crystal & symmetry & system & method & result & measured \\
\hline
Bi8Te3 & R-3m & (0001) surface & r²SCAN & surface energy per unit area 0.10 J/m² & - \\
10H-silicon carbide & P3m1, #156 & - & HSE & calculated energy band gap 2.90 eV & SiC (phase not stated): band gap = 2.3 eV (298 K, one of two polymorphs) \\
Sr$_{2}$BiO$_{4}$ & Pbam, #55 & - & r²SCAN & volume 16.2 A^3/atom & - \\
ordered Mg$_{0.25}$Zn$_{0.75}$S & P-43m, #215 & - & DD-r2SCANH with spin-orbit coupling & calculated energy band gap 4.24 eV & Mg0.25Zn0.75S (alloy, P63mc): band gap = 3.95 eV (film, 300 K, optical transmission) \\
ZnHfO$_{3}$ & R-3, #148 & - & HSE & calculated direct band gap 5.99 eV & - \\
Hf$_{3}$InN & Cmcm, #63 & - & GGA-PBEsol & formation enthalpy -0.94 eV atom⁻¹ & - \\
Hf$_{4}$N$_{3}$ & R3m, #160 & - & r²SCAN & surface energy of the most stable facet and termination in the N-rich limit 2.42 J/m² & - \\
As$_{2}$OS$_{2}$ & P4/nmm, #129 & - & r2SCAN+rVV10 & volume 16.7 A^3/atom & - \\